Calculated properties

Formula & Symmetry & Functional & Shear modulus [GPa] & Young's modulus E [GPa] & Poisson's ratio ν & Volumetric mass density [g/cm3] & Bulk modulus under hydrostatic loading [GPa] & Universal elastic anisotropy (A_U) & measured \\
\hline
3R-molybdenum(IV) sulfide & R3m, no. 160 & r2SCAN+rVV10 & 39.4 & 96.3 & 0.22 & 4.91 & 38.7 & 5.6 & density 5.0098 g/cm³ (3R, single crystal), bulk modulus 49 GPa (3-layer polytype, powder, 300 K, synchrotron X-ray diffraction); MoS2 (phase not stated): Young's modulus 270 GPa (single and few-layer) \\
Sc2ZrAl3 & Imma & r²SCAN & 54.2 & 135 & 0.25 & 3.76 & 90.0 & 1.4 & - \\
tetragonal La2CoPdC & P4/mmm, no. 123 & r²SCAN & 36.2 & 96.2 & 0.33 & 7.35 & 92.5 & 3.2 & - \\
orthorhombic HfTaC & Pnma, no. 62 & r²SCAN & 133 & 330 & 0.24 & 13.8 & 212 & 0.11 & - \\
Nb4AlSnC2 & P-6m2 & r²SCAN & 101 & 254 & 0.26 & 7.39 & 174 & 0.23 & - \\
Sr3La4O9 & Cc & r²SCAN & 45.5 & 118 & 0.30 & 6.13 & 98.5 & 0.23 & - \\
CaPtZn & Pnma & r²SCAN & 31.0 & 83.2 & 0.34 & 8.47 & 86.5 & 0.58 & - \\
Hf4InAlC2 & P-3m1 & r²SCAN & 107 & 257 & 0.20 & 10.7 & 141 & 0.03 & - \\